First-principles data

Y4Hf3ZrSb4 [C2/m]
functional: PBEsol
average DOS within approximately ±0.4 eV of the Fermi level: 0.904 states/eV per atom

Pd3Ni3CuAu2In3 [P-1]
functional: HSE06
remark: doubtful: the average over energy may be far from the value at the Fermi level itself, and can even change the other way
average DOS within approximately ±0.4 eV of the Fermi level: 0.220 states/eV per atom

Ba3Lu2O7 [I4/mmm], +2% (110) biaxial strain
functional: LDA
average DOS within approximately ±0.4 eV of the Fermi level: 1.000 states/eV per atom

CaLaAl2Si2 [C2/m]
functional: r2SCAN
average DOS within approximately ±0.4 eV of the Fermi level: 0.412 states/eV per atom

Hf2Nb2In [I4/mmm]
functional: BEEF-vdW
average DOS within approximately ±0.4 eV of the Fermi level: 0.897 states/eV per atom

ZrTaAu [P4/nmm]
functional: r2SCAN
average DOS within approximately ±0.4 eV of the Fermi level: 0.779 states/eV per atom
highest Γ-point phonon frequency of the simulation cell: 196.5 1/cm

Hf2VS2Se3Te [Cm]
functional: r2SCAN+D3(BJ)
average DOS within approximately ±0.4 eV of the Fermi level: 0.313 states/eV per atom
spin polarisation near the Fermi level: 52.77 %
maximum site-projected spin moment: 1.374 μ_B
enthalpy of mixing ΔH_mix from the Cm end members Hf3S2Se3Te and V3S2Se3Te: 41.50 meV per atom

AgIn2Sn2 [Fmm2]
functional: LDA
average DOS within approximately ±0.4 eV of the Fermi level: 0.442 states/eV per atom

TaNbWC2 [P2/m]
functional: PBEsol
average DOS within approximately ±0.4 eV of the Fermi level: 0.459 states/eV per atom
Voigt–Reuss–Hill shear modulus: 149.4 GPa
modulus of elasticity (Hill average): 384.8 GPa
highest Γ-point phonon frequency of the simulation cell: 673.8 1/cm
enthalpy of mixing ΔH_mix from the R-3m end members TaNb2C2 and TaW2C2: -8.403 meV per atom
Poisson's ratio (Voigt–Reuss–Hill average): 0.288

pyrochlore Lu2V2O7, uniaxial strain ε = -2.4% along [110]
functional: PBEsol
average DOS within approximately ±0.4 eV of the Fermi level: 0.473 states/eV per atom
spin polarisation near the Fermi level: 97.54 %
maximum site-projected spin moment: 0.898 μ_B
strain energy: 4.667 meV per atom
applied uniaxial stress (σ > 0 for tension): -5.917 GPa
experimental value: unstrained Lu2V2O7 (Fd-3m): ordered moment = 0.95 μB (powder, for V, 5 K, SQUID saturation moment per V)

Mg2CaBN3 [P63/mmc], -0.5% (0001) biaxial strain
functional: vdW-DF-cx
average DOS within approximately ±0.4 eV of the Fermi level: 0.185 states/eV per atom

NiGaGe [P4/nmm]
functional: r2SCAN
average DOS within approximately ±0.4 eV of the Fermi level: 0.347 states/eV per atom
highest Γ-point phonon frequency of the simulation cell: 271.9 1/cm

BaAu2AlGe [F222]
functional: r2SCAN+rVV10
average DOS within approximately ±0.4 eV of the Fermi level: 0.413 states/eV per atom

ordered CsK0.5Rb0.5O2Cl [Cm]
functional: r2SCAN
remark: doubtful: the average over energy may be far from the value at the Fermi level itself, and can even change the other way
average DOS within approximately ±0.4 eV of the Fermi level: 1.051 states/eV per atom

V10CoNi [C2/m]
functional: r2SCAN+rVV10
average DOS within approximately ±0.4 eV of the Fermi level: 1.125 states/eV per atom

HfZr2Ta3Mn6 [Cmmm]
functional: r2SCAN
average DOS within approximately ±0.4 eV of the Fermi level: 0.729 states/eV per atom
spin polarisation near the Fermi level: -51.28 %
highest Γ-point phonon frequency of the simulation cell: 276.5 1/cm
maximum site-projected spin moment: 0.561 μ_B
enthalpy of mixing ΔH_mix from the P4/mmm end members HfTaMn2 and ZrTaMn2: 0.514 meV per atom

RuCd2 [I4/mcm]
functional: WC
average DOS within approximately ±0.4 eV of the Fermi level: 0.659 states/eV per atom

AlSi5Mo2Ru4 [I4/mmm]
functional: r2SCAN+SOC
average DOS within approximately ±0.4 eV of the Fermi level: 0.502 states/eV per atom

ordered TiS1.25Te0.75 [P3m1], uniaxially strained by +2.4% along [11-20], zero transverse strain
functional: LDA
average DOS within approximately ±0.4 eV of the Fermi level: 0.564 states/eV per atom
strain energy: 4.209 meV per atom
applied uniaxial stress (σ > 0 for tension): 2.602 GPa

Sc2NbPt6Ni3 [C2/m]
functional: PBEsol
average DOS within approximately ±0.4 eV of the Fermi level: 0.492 states/eV per atom
Voigt–Reuss–Hill shear modulus: 110.4 GPa
modulus of elasticity (Hill average): 284.8 GPa
highest Γ-point phonon frequency of the simulation cell: 280.0 1/cm
enthalpy of mixing ΔH_mix from the P4/mmm end members ScPt2Ni and NbPt2Ni: -76.32 meV per atom
Poisson's ratio (Voigt–Reuss–Hill average): 0.290

AlGa3N2AsSb [Pmm2]
functional: SCAN
average DOS within approximately ±0.4 eV of the Fermi level: 0.177 states/eV per atom

Co2Pt [P-3m1]
functional: r2SCAN+rVV10
average DOS within approximately ±0.4 eV of the Fermi level: 0.842 states/eV per atom
spin polarisation near the Fermi level: -65.23 %
maximum site-projected spin moment: 2.015 μ_B

FeCo5Al3Si3 [Imm2]
functional: AM05+SOC
average DOS within approximately ±0.4 eV of the Fermi level: 0.566 states/eV per atom
maximum site-projected spin moment: 0.508 μ_B
maximum absolute site-resolved orbital moment m_orb: 0.017 μ_B

La6Sn3O2 [I4/mmm]
functional: LDA
average DOS within approximately ±0.4 eV of the Fermi level: 0.589 states/eV per atom